At the PET-MAD-S 1.6 (machine-learned potential) level, Ta₂MoLi (P4/mmm) shows a bulk modulus B0 of 144 GPa. At the MACE-MPA-0+D3(BJ) (machine-learned potential) level, YInBr₆ (C2) shows a bulk modulus B0 of 11 GPa. At the PET-OMat-S (machine-learned potential) level, LiAlSiSe₄ (I4̄) shows a bulk modulus B0 of 26 GPa. According to PET-OMAD-S (machine-learned potential), RhBiS (P2₁3) has a bulk modulus B0 of 126 GPa. At the rVV10 level, ScBiSe2Cl2 (Cm) shows a bulk modulus B0 of 25 GPa. At the PET-OMAD-S (machine-learned potential) level, BaSrPd2Zn2 (P-3m1) shows a bulk modulus B0 of 52 GPa. At the SevenNet-0 (machine-learned potential) level, Ag₂MgGeSe₂Te₂ (C2) shows a bulk modulus B0 of 40 GPa. At the DFT-PBEsol level, YSc₅N₄ (C2/m) shows a bulk modulus B0 of 123 GPa. According to PET-MAD-S 1.6 (machine-learned potential), HfNb3AuIn (P1) has a bulk modulus B0 of 140 GPa. According to EAM (force field), Ti₃Mo₂Cu (P4/mmm) has a bulk modulus B0 of 146 GPa. At the DFT-PBEsol level, SrLuCuS₃ (Cmcm) shows a bulk modulus B0 of 64 GPa. At the PET-OMAD-S (machine-learned potential) level, BaHN (I4mm) shows a bulk modulus B0 of 45 GPa. At the DFT-PBEsol level, Mg₄RhZn (P4/mmm) shows a bulk modulus B0 of 60 GPa. According to DFT-HSE06, Ti2TaSn (P4/mmm) has a bulk modulus B0 of 145 GPa. According to PET-MAD-S 1.6 (machine-learned potential), Cs₄SeTe (P4/mmm) has a bulk modulus B0 of 12 GPa. At the DFT-PBEsol level, K₂H₂Te (C2/c) shows a bulk modulus B0 of 15 GPa. At the DFT-PBEsol level, SrCaS₂O₈ (P3̄m1) shows a bulk modulus B0 of 62 GPa. At the DFT-PBEsol level, hR24-WB₃ shows a bulk modulus B0 of 300 GPa. At the DFT-PBEsol level, TaIrCoAl (P4mm) shows a bulk modulus B0 of 243 GPa. According to DFT-PBEsol, ZnIn4P4Se (R3m) has a bulk modulus B0 of 65 GPa. According to DFT-r2SCAN, CrB (Cmcm) has a bulk modulus B0 of 325 GPa. In the lab, CrB (Cmcm) shows a bulk modulus of 269 GPa (powder, X-ray diffraction under hydrostatic compression). At the DFT-PBEsol level, ScSb2Se3SBr (Cm) shows a bulk modulus B0 of 29 GPa. At the PET-OMat-S (machine-learned potential) level, HgZn₄Se₃Te₂ (Imm2) shows a bulk modulus B0 of 47 GPa. At the DFT-PBEsol level, Cu2InCoSe4 (I-42m) shows a bulk modulus B0 of 72 GPa.